When InGa₂P₃ (space group P3m1) is calculated with optB88-vdW, the computed band-gap energy is 0.84 eV.
Experiment gives MgTa2O6 (P42/mnm) an optical gap of 4.28 eV (at an unstated temperature, from the absorption edge in transmission, on a single crystal). We ran DFT-PBEsol on trirutile-type magnesium tantalate and found that its computed band-gap energy is 2.87 eV.
When AlInYN₃ (space group I4mm) (under an applied pressure of 2.5 GPa) is calculated with DFT (LDA), the computed band-gap energy is 0.86 eV.
Experimentally, SnTe (Fm-3m) has a band gap of 0.18 eV (NaCl type, 300 K). When cubic tin telluride is calculated with DFT-r2SCAN (remark: doubtful: the gap is so narrow that the bands may be crossed or inverted), the computed band-gap energy is 0.14 eV.